| Crystal | Space group | Case | lab value | Theory | Result |
|---|---|---|---|---|---|
| CuAuCs₂Se₂ | C2/m | - | - | r2SCAN+D3(BJ)-ATM | formation energy from the elements -0.86 eV/atom |
| TiTa3Nb2C3 | P3m1 | - | - | r2SCAN meta-GGA | unit-cell edge length a 3.106 angstrom; lattice parameter c 14.85 angstrom; mass density 10.88 g/cm³; mean nearest-neighbor separation 2.181 angstrom |
| Si | Ia-3 | -3% biaxial strain in the (001) plane | unstrained Si (Ia-3): band gap = 0.03 eV (far-infrared transmission) | MN12-SX | calculated bandgap energy 0.21 eV |
| Sn₂BaF₆ | Immm | - | - | PET-MAD-S 1.6 (machine-learned potential) | volume 17.5 Å³ per atom |